Computed values

In experiments on VPt3 (Pm-3m), the saturation moment per atom is 0.025 μB (4.2 K, high-field magnetization to 150 kOe). HISS gives VPt3 (space group Pm-3m) (remark: doubtful) a net magnetic moment μ of 0.3 μ_B/atom.
optPBE-vdW gives LuSnSbTe₄ (space group R3m, No. 160) a cell volume per atom of 34 Å³/atom.
In the lab, unstrained CdGeAs2 (chalcopyrite, I-42d) shows a band gap of 0.54 eV. B1WC gives chalcopyrite CdGeAs2 (space group I-42d) (+1.2% shear strain between [001] and [110]) a calculated band-gap energy of 0.4 eV.
HSE06 predicts that aluminium phosphate (AlPO₄) (space group P2₁, No. 4) has a lowest ω_opt(Γ) (< 0 if imaginary) of 26.73 cm-1.
AM05 predicts that ordered TaGe₀.₅Si₁.₅ (space group P4/nmm, No. 129) (constrained to the W₂GeSi₃ lattice) has an electronic density of states near the Fermi level (within about 0.4 eV) of 0.273 states/eV per atom.
HSE06 gives CsGaTe2 (space group P42/m) (remark: doubtful: it includes the strain energy of another functional's geometry) a formation energy from the elements of -0.8 eV per atom.
Experiment gives LiAuS (Fddd) a volume of 18.69 Å³/atom (153 K, diffraction). r2SCAN predicts that LiAuS (space group Cmme, No. 67) has a cell volume per atom of 19 Å³/atom.
r2SCAN+SOC gives Zn2CdAl2 (space group I4/mmm) a formation energy from the elements of 0.1 eV per atom.
PET-OMat-S (machine-learned potential) predicts that IrNiSi₂ (space group Pmn2₁, No. 31) has a VRH shear modulus G of 83.06 GPa, an E_Hill of 216.8 GPa, a Poisson's ratio (Voigt–Reuss–Hill average) of 0.305, a polycrystalline P-wave velocity of 5.610 km s⁻¹, an aggregate shear-wave velocity VS of 2.970 km s⁻¹ and a Debye temperature from elastic wave velocities of 414.7 K.
Measurements on AlPt (cubic chiral B20 (FeSi type), P213) find a band gap of 0 eV (metallic, no gap). r2SCAN gives AlPt (space group P4/mmm, No. 123) a calculated band-gap energy of 0.0 eV.
PBEsol predicts that Ba₂SrIn₂AsP₃ (space group Cm, No. 8) has a bulk modulus B of 44 GPa.
PBEsol gives AlLa (space group Pm3̄m, No. 221) (constrained to the MgLa lattice) an e-ph coupling constant of 0.213 and a mean free path le of conduction electrons at room temperature of 12.69 nm.
PET-MAD-S 1.6 (machine-learned potential) predicts that MgAg2GeS4 (space group I-4) has a C44 of 19.47 GPa, a Poisson's ratio (Voigt–Reuss–Hill average) of 0.374, a polycrystalline P-wave velocity of 4.272 km s⁻¹, an aggregate shear-wave velocity VS of 1.916 km s⁻¹ and a Debye temperature from elastic wave velocities of 228.3 K.
r2SCAN gives ordered PbSnSe₀.₅STe₀.₅ (space group Cm, No. 8) a highest Γ-point phonon frequency of the simulation cell of 194.3 cm-1 and an excess enthalpy over a mechanical mixture of Cm Pb₂Sn₂S₃Te and Cm Pb₂Sn₂Se₃Te of -1.238 meV atom⁻¹.
r2SCAN+SOC predicts that MgCd₂SeSTe (space group Cm, No. 8) has a calculated band-gap energy of 1.4 eV.
WC+SOC predicts that YHfAs (space group P4/nmm, No. 129) has an electronic density of states near the Fermi level (within about 0.2 eV) of 0.813 states/eV per atom.
HSE06 gives CuAgCdGeTe4 (space group I-4) a reciprocal of the direction-averaged inverse hole effective mass of 0.172 m_e and an excess enthalpy over a mechanical mixture of I4̄2m Cu₂CdGeTe₄ and I4̄2m Ag₂CdGeTe₄ of 1.073 meV atom⁻¹.
PBEsol predicts that ordered Cs₀.₅Rb₁.₅KAs (space group P3m1, No. 156) (at 1 GPa) has a cell volume per atom of 38 Å³/atom.
PET-OMat-S (machine-learned potential) gives Zr₅Ru (space group Cmmm, No. 65) a lowest ω_opt(Γ) (< 0 if imaginary) of 77.88 cm-1.
rigid-ion Morse (force field) gives zinc silicate-III (+4.5% [001]/[010] shear strain) a lowest ω_opt(Γ) (< 0 if imaginary) of 68.60 cm-1.
r2SCAN+rVV10 predicts that Hf₃S₂Se₂Te₂ (space group P3m1, No. 156) (remark: without LO-TO splitting) has a highest phonon wavenumber at q = 0 (without LO–TO splitting) of 293 cm-1.
r2SCAN predicts that InGa₂B₂P₅ (space group R3m, No. 160) has a unit-cell edge length a of 3.657 angstrom, a cell length c of 45.92 angstrom, a ρ of 4.034 g/cm^3 and an average nearest-neighbor distance of 2.151 angstrom.
PBEsol gives Cs2SnBrCl3I2 (space group Fmm2) (+3% biaxial strain in the (100) plane) a strain energy Es of 2.324 meV atom⁻¹ and a mean in-plane stress σ∥ (positive = tensile) of 0.329 GPa.
PBEsol predicts that ScInAl2N4 (space group R-3m) (at 5 GPa) has a calculated band-gap energy of 1.4 eV.
EAM (force field) predicts that TiCoPtAl (space group I4̄m2, No. 119) (remark: doubtful: it relaxed to a cell whose proportions differ from the given one's by over 8%; without LO-TO splitting) has a highest phonon wavenumber at q = 0 (without LO–TO splitting) of 318 cm-1.
r2SCAN+D3(BJ) gives WV3S8 (space group P-6m2) (remark: without LO-TO splitting) a highest phonon wavenumber at q = 0 (without LO–TO splitting) of 448 cm-1.
PBEsol predicts that Ag3PS4 (space group Pmn21) (+0.5% biaxial strain in the (100) plane) has a lowest ω_opt(Γ) (< 0 if imaginary) of 31.20 cm-1.
HSE06 gives ZnCd₂Al₂Te₆ (space group P1, No. 1) a calculated Eg^dir of 2.246 eV.
rSCAN gives Hf₃Pt₂ (space group P3̄m1, No. 164) a formation energy from the elements of -0.8 eV per atom.
Experiment gives BaSi2 (orthorhombic, Pnma) a highest zone-centre phonon of 486 cm⁻¹ (film, Raman microscopy). HSE06 predicts that barium disilicide (BaSi₂) (space group P4₃32, No. 212) (biaxial ε∥ = -2%, (111) plane) (remark: without LO-TO splitting) has a highest phonon wavenumber at q = 0 (without LO–TO splitting) of 398 cm-1.
HSE06 predicts that BaMgS₂ (space group Cmcm, No. 63) has a calculated band-gap energy of 3.2 eV.
PBEsol predicts that Cd₂Ga₂O₅ (space group R3m, No. 160) has a cell volume per atom of 13 Å³/atom.